Computed values

## CrOCl, sheet
PBEsol+U results
calculated band gap: 1.76 eV

## Zr₃Ti₃Sn₂Pb in #189
r²SCAN-L results
calculated band gap: 0.00 eV

## CH₅NSe₂ in #7, 4 GPa
r2SCAN meta-GGA results
calculated band gap: 0.91 eV

## BaAs2O6 in C2/c
DD-r²SCANH results
calculated band gap: 6.57 eV

## Ni2In-type MnNiSi, 3 GPa
HSE06 hybrid DFT results
calculated band gap: 0.00 eV

## Np₃Te₄ in #220
vdW-DF2 results
calculated band gap: 0.00 eV

## Ba₅Sr₃Ca₂Zn₂ in #107, I4mm chemical order, 29% hetero-pairs
HSE12s+SOC results
calculated band gap: 0.00 eV

## PuRh₃ in #221, biaxially strained by +3.6% in the (111) plane, cell otherwise fixed
r2SCAN meta-GGA results
calculated band gap: 0.00 eV
experiment: unstrained PuRh3 (AuCu3 type, Pm-3m): band gap 0 eV (metallic, no gap)

## R-Nb₂O₅ in #12, +2.4% uniaxial deformation along [001]
HSE06 hybrid DFT results
calculated band gap: 4.03 eV
experiment: Nb2O5 (phase not stated): band gap 3.4 eV (n-type)

## K2BaIrO4 in I-4m2, -1% biaxial strain in the (001) plane
HSE06 hybrid DFT results
calculated band gap: 2.30 eV

## stannite-type Cu₂MnSnS₄
WC results
calculated band gap: 0.00 eV
experiment: band gap 1.59 eV (stannite, direct)

## ZrSe3 in P21/m, +3% biaxial strain in the (001) plane, other dimensions held
HSE06+D3(BJ) results
calculated band gap: 1.38 eV
experiment: unstrained ZrSe3 (ZrSe3 type, P21/m): optical gap 1.25 eV

## Ba₂SrO₃ in #71, Immm ordered phase
r2SCAN meta-GGA results
calculated band gap: 2.57 eV

## Zr2N2O in I4/mmm, +3% biaxial strain in the (100) plane, other dimensions held
GGA-PBEsol results
calculated band gap: 1.59 eV

## K2S3 in Cmc21
GW (G₀W₀@r²SCAN) results
calculated band gap: 3.22 eV

## Ba₅Sb₂OS in #123
PBEsol+D3(BJ) results
calculated band gap: 0.63 eV

## BaSiS3 in C2/m, on the lattice of BaSiSe3
DD-RSH-CAM results
calculated band gap: 4.90 eV

## SrPbZn₂O₂S₂ in #156, -2.4% uniaxial deformation along [112̄0]
DD-r²SCANH results
calculated band gap: 3.74 eV

## DyCsSe₂ in #166
HSE06 hybrid DFT results
remark: doubtful: the run may have ended in a false, metastable or unconverged electronic or spin state
calculated band gap: 0.00 eV

## Zn₈SSe₂Te₅ in #25
GAM results
calculated band gap: 0.98 eV

## Sc₂Ti₂PSb in #107
vdW-DF3-opt2 results
calculated band gap: 0.00 eV

## hexagonal LiO, under biaxial strain of -3% in the (101̄0) plane
r2SCAN meta-GGA results
calculated band gap: 2.90 eV
experiment: unstrained LiO (P63/mmc): optical gap 3.0 eV (powder, 295 K, UV/Vis diffuse reflectance)

## OsReO₆, sheet, in-plane strain: +1.6%, biaxial
GGA-PBEsol results
calculated band gap: 0.00 eV

## Zr₄Si₄Te₂SeS in #44
TASK results
calculated band gap: 0.00 eV